How well do first-principles methods describe Gd2Cu(SO4)2(TeO3)2 (P-1)?

Volume. Calculations give 13.63 Å³/atom with r2SCAN and 13.64 Å³/atom with r2SCAN+U. Measurements give 13.49 Å³/atom (100 K, diffraction).